Relaxed structures from a DFT study of Pd on Ti's site in PbTiO3 (P4mm)

They can include metastable forms and reference structures, such as a clean host or a free molecule. Learned potentials proposed many of the starting structures, and made any amorphous part.

A periodic cell (O36Pb12PdTi11, charge -1, net moment 1 μB), relaxed in HSE06 with forces of up to 0.11 eV/Å left:
60
Lattice="7.6846 -3.8423 4.4826 3.8423 7.6846 -4.4826 -3.8423 7.6846 4.4826" pbc="T T T"
Pb 3.831 7.673 -4.336
O 3.833 5.737 -2.801
Ti 5.78 5.73 -2.338
O 1.914 1.909 -0.662
O 1.915 5.733 -0.623
O 5.763 5.739 -0.612
O 1.916 9.616 -0.618
Pb 7.689 3.85 0.137
Pb 0.006 7.688 0.135
Pb 3.946 7.793 0.068
Pb 7.595 7.783 0.08
Pb 3.936 11.433 0.075
Pb 0.006 11.527 0.126
Pb -0.016 3.849 0.156
Pb 3.839 3.864 0.159
O 1.913 -0.073 1.696
O 5.78 -0.008 1.682
O -0.072 1.919 1.692
O 3.908 1.913 1.712
O 7.687 1.908 1.668
O 5.783 3.843 1.69
O 9.585 3.831 1.685
O 1.919 3.913 1.702
O 0.002 5.784 1.68
O 3.86 5.774 1.692
O 7.677 5.763 1.67
O 1.914 7.701 1.677
O 5.769 7.68 1.699
O -0.006 9.604 1.661
O 3.83 9.605 1.704
O 1.913 11.514 1.677
Pd 1.917 1.919 1.957
Ti 9.607 1.91 2.144
Ti 1.941 5.797 2.143
Ti 9.579 5.782 2.141
Ti 1.908 9.607 2.146
Ti 5.766 9.611 2.12
Ti 5.775 1.919 2.152
Ti 5.767 5.762 2.153
O 5.778 9.616 3.846
O 5.785 -1.93 3.869
O 5.786 1.91 3.876
O -1.917 5.784 3.866
O 1.922 5.787 3.869
O 5.787 5.773 3.871
O 1.908 9.611 3.867
O 1.905 1.912 4.139
Pb 3.752 3.754 4.56
Pb -0.004 7.658 4.64
Pb 3.844 7.673 4.609
O 5.763 3.838 6.138
O 3.834 5.757 6.136
O 5.752 7.679 6.135
O 5.751 0.021 6.171
O 3.852 1.93 6.175
O 1.924 3.851 6.175
O 0.013 5.749 6.176
Ti 5.773 1.928 6.63
Ti 5.742 5.743 6.587
Ti 1.925 5.768 6.633

A periodic cell (O36Pb12PdTi11, charge -2), relaxed in HSE06 with forces of up to 0.17 eV/Å left:
60
Lattice="7.6846 -3.8423 4.4826 3.8423 7.6846 -4.4826 -3.8423 7.6846 4.4826" pbc="T T T"
Pb 3.834 7.68 -4.366
O 3.844 5.737 -2.849
Ti 5.78 5.746 -2.345
O 1.932 1.919 -0.821
O 1.932 5.715 -0.705
O 5.745 5.77 -0.614
O 1.982 9.602 -0.629
Pb 0.008 3.832 0.138
Pb 7.701 3.846 0.122
Pb 0.035 7.661 0.102
Pb 3.981 7.816 0.123
Pb 7.571 7.794 0.146
O 5.736 9.58 0.079
Pb 3.955 11.418 0.129
Pb 0.014 11.562 0.079
Pb 3.817 3.861 0.162
O 7.678 1.913 1.628
O 9.586 3.84 1.649
O 0.019 5.78 1.648
O 0.005 9.602 1.568
O 1.906 -0.089 1.683
O 5.779 0.006 1.659
O -0.088 1.92 1.653
O 3.916 1.92 1.729
O 5.784 3.838 1.687
O 1.916 3.932 1.685
O 3.861 5.762 1.719
O 7.677 5.757 1.693
O 1.907 7.694 1.679
O 1.908 11.518 1.67
O 5.77 7.637 1.828
O 3.787 9.603 1.815
Pd 1.909 1.92 1.897
Ti 5.753 1.916 2.143
Ti 9.613 1.91 2.06
Ti 9.602 5.783 2.125
Ti 1.88 9.613 2.145
Ti 5.763 9.615 2.107
Ti 5.768 5.734 2.191
Ti 1.94 5.785 2.153
O 5.79 -1.871 3.876
O 5.774 1.891 3.874
O 5.773 5.708 3.915
O -1.849 5.791 3.865
O 1.889 5.755 3.879
O 1.831 9.618 3.87
O 5.773 9.639 3.9
Pb 3.715 3.715 4.595
Pb -0.036 7.686 4.641
Pb 3.837 7.712 4.564
O 5.754 7.688 6.036
O 5.775 3.81 6.082
O 3.813 5.761 6.085
O 5.762 0.022 6.174
O 0.012 5.759 6.193
O 3.887 1.927 6.275
O 1.921 3.887 6.271
Ti 5.742 5.738 6.448
Ti 5.801 1.925 6.625
Ti 1.923 5.795 6.635

A periodic cell (O36Pb12PdTi11, charge -3, net moment 1 μB), relaxed in HSE06 with forces of up to 0.19 eV/Å left:
60
Lattice="7.6846 -3.8423 4.4826 3.8423 7.6846 -4.4826 -3.8423 7.6846 4.4826" pbc="T T T"
Pb 3.886 7.704 -4.404
O 3.832 5.694 -2.88
Ti 5.759 5.751 -2.374
O 1.959 1.952 -0.735
O 1.961 5.811 -0.719
O 1.908 9.578 -0.692
O 5.746 5.796 -0.638
Pb 0.062 3.833 0.119
Pb 7.686 3.83 0.064
Pb 0.007 7.673 0.101
Pb 3.876 7.661 0.12
Pb 0.003 11.528 0.056
Pb 3.872 11.556 0.11
Pb 3.726 3.739 0.248
O -0.217 1.918 1.34
O 1.864 -0.147 1.603
O 4.038 1.932 1.637
O 7.707 1.903 1.603
O 9.587 3.819 1.597
O 1.885 4.016 1.606
O 7.679 5.753 1.628
O 1.935 7.695 1.619
O 0.024 9.614 1.597
O 3.845 9.583 1.616
O 1.95 11.503 1.599
O 5.818 0.002 1.686
O 5.836 3.852 1.702
O 0.015 5.822 1.652
O 3.863 5.773 1.749
O 5.789 7.639 1.717
Ti 9.628 1.926 2.047
Ti 5.773 5.746 2.15
Ti 9.539 5.779 2.053
Ti 1.941 9.609 2.072
Ti 5.807 9.605 2.051
Ti 5.792 1.925 2.152
Ti 1.918 5.784 2.167
Pd 1.204 1.891 2.786
O 5.721 -1.934 3.809
O 1.997 9.614 3.785
O 5.694 9.58 3.817
O 5.732 1.941 3.903
O -1.796 5.705 3.878
O 1.888 5.729 3.903
O 5.836 5.764 3.875
Pb 3.779 0.08 4.499
O 2.338 1.9 4.459
Pb 3.783 3.724 4.531
Pb 3.839 7.702 4.57
Pb -0.118 7.797 4.725
O 5.806 3.845 6.148
O 5.755 7.678 6.063
O 5.771 0.028 6.168
O 1.905 3.865 6.188
O 0.002 5.755 6.163
O 3.851 5.756 6.152
O 3.917 1.961 6.382
Ti 5.757 5.749 6.51
Ti 5.806 1.911 6.636
Ti 1.93 5.778 6.584

A periodic cell (O36Pb12PdTi11, charge -4), relaxed in HSE06 with forces of up to 0.13 eV/Å left:
60
Lattice="7.6846 -3.8423 4.4826 3.8423 7.6846 -4.4826 -3.8423 7.6846 4.4826" pbc="T T T"
O 3.816 5.713 -2.872
Ti 5.783 5.745 -2.39
O 1.951 1.957 -0.737
O 1.91 5.792 -0.74
O 1.849 9.578 -0.655
O 5.757 5.852 -0.641
Pb 3.901 7.738 0.002
Pb 7.605 7.726 0.006
Pb 3.9 11.475 0.01
Pb 0.061 0.034 0.088
Pb 0.074 3.828 0.129
Pb 7.693 3.837 0.065
Pb 0.016 7.666 0.123
Pb 0.012 11.531 0.073
Pb 3.737 3.749 0.233
O -0.211 1.922 1.372
O 1.879 -0.189 1.503
O 1.905 4.051 1.523
O 4.034 1.931 1.609
O 7.697 1.908 1.581
O 9.579 3.829 1.608
O 7.689 5.752 1.615
O 0.013 9.618 1.61
O 3.834 9.577 1.604
O 5.835 0.003 1.675
O 5.847 3.855 1.687
O 0.004 5.792 1.659
O 5.797 7.637 1.711
O 1.884 7.687 1.679
O 1.901 11.507 1.661
O 3.878 5.73 1.828
Ti 9.618 1.926 2.031
Ti 5.818 9.61 2.044
Ti 5.786 1.925 2.137
Ti 9.552 5.782 2.075
Ti 1.943 9.609 2.081
Ti 1.937 5.79 2.167
Ti 5.766 5.755 2.154
Pd 1.183 1.91 2.875
O 5.741 -1.937 3.811
O 2.015 9.614 3.796
O 5.68 9.575 3.822
O 5.723 1.943 3.888
O -1.812 5.706 3.881
O 1.889 5.685 3.908
O 5.86 5.766 3.882
O 2.372 1.899 4.489
Pb 3.785 3.734 4.526
Pb 3.844 7.707 4.561
Pb -0.108 7.781 4.705
O 5.807 3.845 6.147
O 3.856 5.749 6.131
O 5.746 7.675 6.056
O 5.753 0.022 6.184
O 1.903 3.864 6.188
O 0.018 5.809 6.23
O 3.917 1.976 6.429
Ti 5.755 5.749 6.508
Ti 5.797 1.908 6.646
Ti 1.921 5.769 6.585

A periodic cell (O36Pb12PdTi11, charge +4), relaxed in HSE06 with forces of up to 0.21 eV/Å left:
60
Lattice="7.6846 -3.8423 4.4826 3.8423 7.6846 -4.4826 -3.8423 7.6846 4.4826" pbc="T T T"
Pb 3.802 7.618 -3.973
O 3.81 5.783 -2.717
Ti 5.865 5.686 -2.284
O 5.851 5.748 -0.57
O 1.82 5.874 -0.501
O 1.837 9.607 -0.49
O 1.575 1.583 -0.393
Pb 3.909 3.895 -0.087
Pb 7.76 3.832 0.111
Pb 3.819 7.722 0.121
Pb 7.613 7.719 0.126
Pb -0.139 3.846 0.176
Pb -0.054 7.705 0.186
Pb -0.016 11.557 0.281
O 3.896 1.896 1.381
O 1.898 3.897 1.415
O 5.727 3.833 1.489
O 3.851 5.775 1.462
O 5.803 -0.054 1.728
O 1.887 -0.036 1.718
O -0.029 1.887 1.719
O 9.657 3.856 1.727
O 1.977 7.694 1.7
O 3.929 9.699 1.731
Pd 1.977 1.975 1.751
O 7.673 1.963 1.751
O 7.65 5.696 1.803
O -0.079 5.821 1.839
O 5.8 7.708 1.809
O 1.822 11.511 1.756
O -0.126 9.5 1.909
Ti 5.716 1.979 2.041
Ti 1.948 5.747 2.034
Ti 5.67 5.662 2.055
Ti 1.964 9.579 2.177
Ti 5.831 9.608 2.189
Ti 9.501 1.882 2.281
Ti 9.471 5.81 2.279
O 2.316 2.331 3.629
O 5.437 2.225 3.748
O 5.292 5.303 3.749
O 2.201 5.571 3.745
O 6.051 -2.217 3.855
O -2.303 6.019 3.93
O 2.021 9.523 3.883
O 6.139 9.955 3.887
Pb 0.158 3.76 4.53
Pb 3.865 3.779 4.6
Pb 0.071 7.589 4.581
Pb 3.824 7.605 4.643
O 2.068 3.817 5.928
O 3.825 1.938 5.981
O 5.592 3.83 6.101
O 3.871 5.713 6.063
O 0.058 5.664 6.207
O 5.695 0.023 6.285
O 5.711 7.626 6.427
Ti 2.006 5.712 6.632
Ti 5.695 1.958 6.706
Ti 5.705 5.69 6.79

A periodic cell (O36Pb12PdTi11, charge +3, net moment 1 μB), relaxed in HSE06 with forces of up to 0.11 eV/Å left:
60
Lattice="7.6846 -3.8423 4.4826 3.8423 7.6846 -4.4826 -3.8423 7.6846 4.4826" pbc="T T T"
Pb 3.765 7.63 -4.35
O 3.826 5.719 -2.771
Ti 5.777 5.756 -2.41
O 5.835 5.755 -0.69
O 1.936 5.885 -0.572
O 1.914 9.572 -0.59
O 1.889 1.88 -0.405
Pb 3.915 3.919 -0.095
Pb -0.102 3.882 0.133
Pb 7.678 3.851 0.1
Pb 3.819 7.68 0.064
Pb 3.929 11.457 0.107
Pb 0.006 7.674 0.22
Pb 7.622 7.651 0.177
Pb 0.036 11.527 0.21
O 3.889 1.914 1.425
O 1.912 3.895 1.416
O 5.731 3.857 1.548
O 3.878 5.761 1.51
O 1.976 -0.04 1.605
O -0.051 1.986 1.6
O 1.916 11.48 1.649
Pd 1.941 1.954 1.674
O 9.604 3.848 1.714
O 1.98 7.655 1.725
O 3.908 9.645 1.673
O 5.741 -0.005 1.763
O 7.621 1.939 1.818
O 7.63 5.74 1.764
O -0.02 5.766 1.79
O 5.771 7.66 1.802
O -0.041 9.551 1.821
Ti 5.667 2.033 2.13
Ti 2.021 5.698 2.093
Ti 9.551 1.959 2.198
Ti -1.906 5.71 2.23
Ti 5.684 5.676 2.157
Ti 9.552 5.745 2.175
Ti 5.752 9.521 2.224
Ti 1.97 9.573 2.158
Ti -1.891 9.643 2.315
O 2.046 2.12 3.548
O 5.319 2.356 3.829
O 2.302 5.439 3.79
O 5.656 -1.937 3.886
O 5.363 5.363 3.871
O -1.983 5.653 3.942
O 2.026 9.587 3.867
O 5.743 9.601 3.945
Pb 0.068 7.622 4.573
Pb 3.835 7.704 4.709
Pb 3.932 3.897 4.913
O 2.042 3.811 6.025
O 3.818 1.971 6.118
O 0.053 5.649 6.064
O 5.673 0.017 6.16
O 3.856 5.711 6.238
O 5.688 3.844 6.262
O 5.719 7.639 6.336
Ti 1.891 5.805 6.658

A periodic cell (O36Pb12PdTi11, charge +1, net moment 3 μB), relaxed in HSE06 with forces of up to 0.12 eV/Å left:
60
Lattice="7.6846 -3.8423 4.4826 3.8423 7.6846 -4.4826 -3.8423 7.6846 4.4826" pbc="T T T"
Pb 3.837 7.668 -4.359
O 3.848 5.728 -2.817
Ti 5.76 5.756 -2.335
O 1.925 1.918 -0.658
O 1.962 5.775 -0.631
O 5.758 5.757 -0.611
O 1.981 9.606 -0.625
Pb 7.681 3.843 0.146
Pb 0.001 3.872 0.131
Pb 3.871 3.861 0.15
Pb -0.006 7.678 0.12
Pb 0.02 11.523 0.128
Pb 3.847 7.713 0.19
Pb 7.694 7.683 0.165
Pb 3.888 11.483 0.201
O -0.056 1.935 1.598
O 1.928 3.903 1.645
O 1.916 -0.059 1.669
O 5.764 -0.005 1.684
O 3.888 1.926 1.686
O 7.683 1.912 1.684
O 9.592 3.838 1.677
O 5.78 3.854 1.711
O 0.005 5.779 1.665
O 3.85 5.783 1.675
O 7.687 5.791 1.67
O 1.933 7.692 1.678
O 5.754 7.695 1.681
O 0.009 9.6 1.664
O 3.84 9.592 1.724
O 1.955 11.514 1.655
Pd 1.911 1.926 1.904
Ti 9.622 1.918 2.127
Ti 9.612 5.757 2.133
Ti 5.78 1.919 2.166
Ti 1.914 5.775 2.155
Ti 5.761 5.764 2.156
Ti 1.906 9.605 2.158
Ti 5.777 9.602 2.187
O -1.889 5.737 3.847
O 5.747 -1.878 3.868
O 5.8 1.898 3.886
O 1.912 5.769 3.876
O 5.757 5.773 3.875
O 1.901 9.61 3.878
O 5.782 9.585 3.907
O 1.69 1.933 3.98
Pb 3.831 3.845 4.63
Pb 0.007 7.668 4.623
Pb 3.838 7.687 4.638
O 5.744 0.009 6.127
O 5.752 3.838 6.135
O 0.006 5.719 6.131
O 3.832 5.748 6.142
O 5.752 7.679 6.147
O 3.832 1.917 6.171
O 1.917 3.834 6.211
Ti 5.775 1.922 6.613
Ti 1.922 5.776 6.631
Ti 5.768 5.764 6.594

A periodic cell (O36Pb12PdTi11, charge +1, net moment 1 μB), relaxed in HSE06 with forces of up to 0.22 eV/Å left:
60
Lattice="7.6846 -3.8423 4.4826 3.8423 7.6846 -4.4826 -3.8423 7.6846 4.4826" pbc="T T T"
Pb 3.784 7.621 -4.355
O 3.84 5.72 -2.786
Ti 5.771 5.755 -2.379
O 5.802 5.744 -0.659
O 1.925 5.82 -0.598
O 1.95 9.628 -0.635
O 1.938 1.897 -0.412
Pb 7.678 3.843 0.14
Pb 3.904 3.91 0.094
Pb 3.841 7.698 0.099
Pb 7.678 7.687 0.15
Pb -0.026 7.704 0.17
Pb 0.002 11.483 0.178
Pb 3.905 11.45 0.176
O 1.906 3.91 1.543
O 1.915 -0.037 1.636
O -0.064 1.941 1.552
O 3.88 1.942 1.635
O 1.961 11.498 1.646
O 5.754 -0.019 1.708
O 7.677 1.899 1.718
Pd 1.899 1.957 1.734
O 9.601 3.837 1.691
O 5.785 3.859 1.683
O -0.015 5.786 1.685
O 3.858 5.775 1.668
O 7.685 5.792 1.666
O 1.934 7.692 1.686
O 5.768 7.705 1.668
O 3.876 9.594 1.659
O -0.014 9.604 1.786
Ti 5.754 1.94 2.147
Ti 1.93 5.771 2.127
Ti 9.596 5.771 2.127
Ti 9.598 1.921 2.171
Ti 5.758 5.773 2.151
Ti 1.935 9.585 2.168
Ti 5.781 9.58 2.214
Ti -1.919 9.597 2.291
O 1.792 2.079 3.617
O 5.688 -1.925 3.872
O 5.752 1.965 3.873
O -1.907 5.696 3.884
O 1.94 5.727 3.85
O 5.764 5.768 3.866
O 1.984 9.601 3.878
O 5.763 9.56 3.936
Pb 7.608 0.091 4.556
Pb 3.861 3.857 4.638
Pb 0.069 7.614 4.591
Pb 3.869 7.662 4.679
O 5.728 0.021 6.119
O 0.017 5.707 6.087
O 3.824 1.931 6.184
O 1.916 3.809 6.171
O 5.758 3.871 6.256
O 3.86 5.738 6.267
O 5.746 7.639 6.281
Ti 1.924 5.756 6.647
Ti 5.764 1.916 6.656

A periodic cell (O36Pb12PdTi11, charge +4), relaxed in DD-RSH-CAM with forces of up to 0.16 eV/Å left:
60
Lattice="7.6846 -3.8423 4.4826 3.8423 7.6846 -4.4826 -3.8423 7.6846 4.4826" pbc="T T T"
Pb 3.833 7.661 -3.939
O 3.817 5.806 -2.754
Ti 5.873 5.682 -2.297
O 5.833 5.72 -0.594
O 1.839 5.874 -0.526
O 1.836 9.599 -0.497
O 1.553 1.559 -0.423
Pb 3.921 3.909 -0.077
Pb 7.765 3.831 0.12
Pb 3.815 7.718 0.137
Pb -0.131 3.838 0.206
Pb -0.048 7.702 0.206
Pb 7.609 7.702 0.165
Pb -0.02 11.575 0.288
O 3.899 1.903 1.391
O 1.902 3.898 1.421
O 5.726 3.835 1.496
O 3.852 5.773 1.471
O 5.805 -0.053 1.732
O 1.894 -0.029 1.717
O -0.018 1.897 1.727
O 9.678 3.864 1.706
O 1.975 7.689 1.696
O 3.928 9.695 1.723
O 1.825 11.513 1.741
Pd 1.985 1.984 1.757
O 7.669 1.971 1.762
O 7.649 5.696 1.81
O -0.084 5.813 1.83
O 5.8 7.696 1.801
O -0.131 9.5 1.9
Ti 1.949 5.746 2.041
Ti 5.709 1.986 2.051
Ti 5.66 5.654 2.071
Ti 1.954 9.578 2.168
Ti 5.826 9.601 2.184
Ti 9.5 1.883 2.264
Ti 9.47 5.81 2.282
O 2.328 2.359 3.612
O 5.413 2.246 3.744
O 5.268 5.28 3.748
O 2.195 5.569 3.738
O 6.075 -2.236 3.838
O -2.302 6.036 3.921
O 2.01 9.538 3.863
O 6.096 9.916 3.869
Pb 0.168 3.754 4.542
Pb 3.872 3.763 4.606
Pb 0.074 7.597 4.609
Pb 3.814 7.608 4.661
O 2.088 3.816 5.918
O 3.827 1.936 5.984
O 5.581 3.828 6.101
O 3.872 5.713 6.06
O 0.065 5.66 6.216
O 5.691 0.02 6.3
O 5.712 7.632 6.418
Ti 2.017 5.709 6.631
Ti 5.69 1.963 6.71
Ti 5.693 5.688 6.777

A periodic cell (O36Pb12PdTi11, charge +3, net moment 1 μB), relaxed in DD-RSH-CAM with forces of up to 0.18 eV/Å left:
60
Lattice="7.6846 -3.8423 4.4826 3.8423 7.6846 -4.4826 -3.8423 7.6846 4.4826" pbc="T T T"
Pb 3.758 7.631 -4.339
O 3.821 5.729 -2.773
Ti 5.776 5.761 -2.402
O 5.816 5.772 -0.696
O 1.938 5.885 -0.577
O 1.909 9.574 -0.596
O 1.878 1.886 -0.418
Pb 3.92 3.92 -0.083
Pb 7.683 3.846 0.122
Pb 3.805 7.672 0.092
Pb 3.864 11.491 0.133
Pb -0.099 3.868 0.159
Pb 7.628 7.623 0.208
Pb 0.012 7.671 0.241
Pb 0.025 11.54 0.23
O 3.892 1.91 1.408
O 1.923 3.887 1.42
O 5.726 3.859 1.547
O 3.875 5.758 1.515
O 1.98 -0.043 1.576
Pd 1.95 1.945 1.635
O -0.047 1.98 1.605
O 9.599 3.848 1.721
O 1.975 7.649 1.73
O 3.899 9.643 1.685
O 1.912 11.488 1.654
O 5.746 -0.005 1.758
O 7.62 1.947 1.816
O 7.627 5.737 1.761
O -0.02 5.754 1.788
O 5.771 7.663 1.802
O -0.045 9.557 1.828
Ti 5.669 2.037 2.129
Ti 2.021 5.685 2.095
Ti 9.554 1.962 2.204
Ti 5.678 5.677 2.155
Ti 9.553 5.74 2.181
Ti 5.749 9.533 2.21
Ti 1.972 9.571 2.16
Ti -1.892 9.645 2.312
O 2.11 2.086 3.509
O 5.305 2.367 3.81
O 2.322 5.411 3.776
O 5.669 -1.943 3.87
O 5.354 5.353 3.855
O -1.985 5.643 3.925
O 2.025 9.589 3.856
O 5.752 9.614 3.916
Pb 0.075 7.624 4.59
Pb 3.829 7.715 4.729
Pb 3.948 3.917 4.923
O 2.055 3.817 6.021
O 3.824 1.984 6.1
O 0.046 5.661 6.094
O 5.673 0.011 6.17
O 3.865 5.715 6.228
O 5.693 3.847 6.258
O 5.72 7.645 6.338
Ti 5.774 1.865 6.706
Ti 1.891 5.798 6.654

A periodic cell (O36Pb12PdTi11, charge +2), relaxed in DD-RSH-CAM with forces of up to 0.15 eV/Å left:
60
Lattice="7.6846 -3.8423 4.4826 3.8423 7.6846 -4.4826 -3.8423 7.6846 4.4826" pbc="T T T"
Pb 3.808 7.674 -4.263
O 3.827 5.733 -2.751
Ti 5.792 5.752 -2.348
O 5.81 5.746 -0.643
O 1.923 5.856 -0.588
O 1.88 9.596 -0.565
O 1.855 1.86 -0.471
Pb 3.903 3.893 -0.058
Pb 7.706 3.857 0.141
Pb 3.804 7.674 0.107
Pb 7.609 7.709 0.138
Pb 3.934 11.463 0.075
Pb -0.084 3.834 0.193
Pb -0.041 7.67 0.203
Pb 0.026 11.543 0.242
O 3.91 1.925 1.451
O 5.736 3.839 1.537
O 1.941 3.91 1.461
O 3.856 5.766 1.506
O 1.994 -0.023 1.717
O 5.762 -0.018 1.736
O -0.03 2.009 1.739
O 9.605 3.856 1.743
O 1.965 7.66 1.701
O 3.876 9.628 1.673
O 1.876 11.494 1.699
O 7.649 1.939 1.774
Pd 2 2.001 1.817
O 7.628 5.724 1.791
O -0.027 5.766 1.77
O 5.755 7.661 1.773
O -0.067 9.531 1.794
Ti 5.72 1.995 2.118
Ti 1.992 5.725 2.093
Ti 5.687 5.667 2.124
Ti 9.567 1.948 2.195
Ti 9.545 5.763 2.213
Ti 5.733 9.538 2.212
Ti 1.95 9.584 2.15
Ti -1.933 9.603 2.267
O 2.335 2.332 3.684
O 5.452 2.237 3.815
O 5.335 5.326 3.809
O 2.229 5.5 3.789
O 2 9.567 3.847
O 5.739 -1.957 3.87
O -2.002 5.71 3.906
O 5.753 9.605 3.914
Pb 0.028 7.635 4.634
Pb 3.834 7.662 4.689
Pb 3.834 3.807 4.786
O 3.801 1.956 6.097
O 1.996 3.805 6.066
O 0.034 5.677 6.141
O 3.834 5.669 6.148
O 5.675 0.017 6.187
O 5.642 3.821 6.173
O 5.706 7.631 6.3
Ti 5.754 1.88 6.687
Ti 1.898 5.769 6.651

A periodic cell (O36Pb12PdTi11, charge +1, net moment 1 μB), relaxed in DD-RSH-CAM with forces of up to 0.22 eV/Å left:
60
Lattice="7.6846 -3.8423 4.4826 3.8423 7.6846 -4.4826 -3.8423 7.6846 4.4826" pbc="T T T"
Pb 3.776 7.612 -4.356
O 3.832 5.736 -2.782
Ti 5.768 5.76 -2.368
O 5.797 5.764 -0.662
O 1.925 9.615 -0.65
O 1.925 5.827 -0.599
O 1.934 1.911 -0.416
Pb 7.679 3.846 0.149
Pb -0.073 3.931 0.096
Pb 3.912 3.913 0.099
Pb 3.819 7.685 0.139
Pb -0.029 7.71 0.188
Pb 7.685 7.674 0.181
Pb -0.015 11.487 0.196
Pb 3.849 11.504 0.184
O 1.92 3.894 1.545
O 1.923 -0.046 1.576
O -0.051 1.932 1.556
O 3.891 1.926 1.571
O 5.759 -0.024 1.702
Pd 1.918 1.932 1.673
O 7.68 1.901 1.719
O 9.596 3.835 1.693
O 5.778 3.861 1.68
O -0.022 5.777 1.69
O 3.857 5.778 1.66
O 7.686 5.792 1.663
O 1.929 7.69 1.684
O 5.768 7.709 1.685
O 3.865 9.598 1.683
O 1.941 11.511 1.672
O -0.018 9.602 1.788
Ti 5.762 1.938 2.137
Ti 1.929 5.768 2.12
Ti 5.762 5.778 2.148
Ti 9.599 5.763 2.127
Ti 9.595 1.924 2.182
Ti 1.94 9.594 2.173
Ti 5.767 9.592 2.218
Ti -1.92 9.603 2.3
O 1.901 1.976 3.543
O 5.748 1.958 3.847
O 1.946 5.738 3.826
O 5.684 -1.914 3.873
O -1.916 5.69 3.873
O 5.76 5.763 3.852
O 1.991 9.596 3.87
O 5.755 9.567 3.929
Pb 0.084 7.614 4.589
Pb 3.869 3.874 4.679
Pb 3.868 7.667 4.689
O 5.732 0.019 6.129
O 0.012 5.727 6.119
O 3.823 1.933 6.194
O 1.919 3.819 6.19
O 5.757 3.875 6.258
O 3.868 5.741 6.272
O 5.752 7.644 6.283
Ti 5.75 1.918 6.658
Ti 1.922 5.753 6.657

A periodic cell (O36Pb12PdTi11), relaxed in DD-RSH-CAM:
60
Lattice="7.6846 -3.8423 4.4826 3.8423 7.6846 -4.4826 -3.8423 7.6846 4.4826" pbc="T T T"
Pb 3.799 7.639 -4.324
O 3.828 5.739 -2.786
Ti 5.782 5.734 -2.368
O 5.789 5.758 -0.657
O 1.913 5.787 -0.611
O 1.904 9.624 -0.647
O 1.91 1.906 -0.492
Pb -0.055 3.893 0.146
Pb 3.88 3.893 0.121
Pb 7.687 3.85 0.146
Pb 3.887 7.747 0.06
Pb 7.627 7.752 0.059
Pb 3.9 11.466 0.066
Pb -0.026 7.709 0.18
Pb -0.011 11.496 0.187
O 1.92 -0.051 1.635
O -0.051 1.924 1.643
O 3.892 1.912 1.624
O 1.927 3.892 1.623
O 3.859 5.782 1.64
O 5.77 7.713 1.625
O 3.862 9.604 1.637
O 5.772 -0.022 1.686
O 7.683 1.905 1.696
O 9.587 3.834 1.689
O 5.774 3.851 1.664
O -0.013 5.781 1.684
O 7.681 5.771 1.658
O 1.921 7.699 1.665
O -0.022 9.598 1.744
O 1.917 11.508 1.681
Pd 1.924 1.922 1.791
Ti 5.773 1.927 2.126
Ti 1.943 5.789 2.105
Ti 5.77 5.781 2.111
Ti 9.574 5.782 2.125
Ti 1.935 9.6 2.146
Ti 9.597 1.918 2.168
Ti 5.765 9.6 2.159
O 1.941 1.935 3.688
O 5.75 1.94 3.836
O 1.958 5.765 3.817
O 5.771 5.791 3.813
O 1.976 9.59 3.849
O 5.739 -1.952 3.851
O -1.946 5.733 3.857
O 5.766 9.584 3.864
Pb 3.805 3.803 4.581
Pb 0.051 7.626 4.616
Pb 3.865 7.65 4.665
O 3.826 1.931 6.133
O 1.926 3.821 6.131
O 0.015 5.739 6.139
O 5.748 0.021 6.151
O 5.754 3.861 6.223
O 3.856 5.749 6.22
O 5.749 7.652 6.237
Ti 5.749 1.92 6.637
Ti 1.923 5.745 6.632
Ti 5.745 5.743 6.729

A periodic cell (O36Pb12PdTi11, charge -1, net moment 1 μB), relaxed in DD-RSH-CAM with forces of up to 0.22 eV/Å left:
60
Lattice="7.6846 -3.8423 4.4826 3.8423 7.6846 -4.4826 -3.8423 7.6846 4.4826" pbc="T T T"
Pb 3.835 7.677 -4.317
O 3.832 5.738 -2.801
Ti 5.779 5.731 -2.341
O 1.913 1.909 -0.679
O 1.913 5.732 -0.639
O 5.763 5.738 -0.627
O 1.916 9.616 -0.634
Pb 3.943 7.79 0.081
Pb 7.597 7.78 0.095
Pb 3.934 11.436 0.088
Pb 0.007 11.527 0.142
Pb -0.013 3.846 0.175
Pb 3.836 3.862 0.178
Pb 7.688 3.852 0.153
Pb 0.006 7.688 0.152
O 1.914 -0.074 1.695
O 5.78 -0.009 1.684
O -0.073 1.92 1.69
O 3.909 1.914 1.71
O 7.686 1.909 1.669
O 5.782 3.844 1.692
O 9.586 3.831 1.684
O 1.92 3.914 1.7
O 0.001 5.783 1.681
O 3.861 5.772 1.694
O 7.678 5.762 1.672
O 1.914 7.701 1.679
O 5.769 7.681 1.696
O -0.005 9.604 1.661
O 3.833 9.605 1.7
O 1.912 11.514 1.678
Pd 1.917 1.919 1.966
Ti 5.774 1.918 2.149
Ti 9.606 1.91 2.14
Ti 1.941 5.797 2.141
Ti 5.768 5.763 2.15
Ti 9.58 5.783 2.137
Ti 1.909 9.607 2.142
Ti 5.766 9.611 2.122
O -1.918 5.785 3.849
O 5.779 9.616 3.834
O 5.786 -1.932 3.852
O 5.786 1.909 3.861
O 1.922 5.788 3.854
O 5.788 5.775 3.855
O 1.909 9.611 3.85
O 1.903 1.911 4.146
Pb 3.754 3.757 4.575
Pb 3.842 7.672 4.625
Pb -0.007 7.66 4.659
O 5.764 3.839 6.138
O 3.834 5.758 6.137
O 5.752 7.679 6.134
O 5.753 0.022 6.172
O 3.85 1.929 6.171
O 1.924 3.849 6.172
O 0.013 5.75 6.177
Ti 5.771 1.929 6.625
Ti 5.743 5.743 6.584
Ti 1.926 5.765 6.629
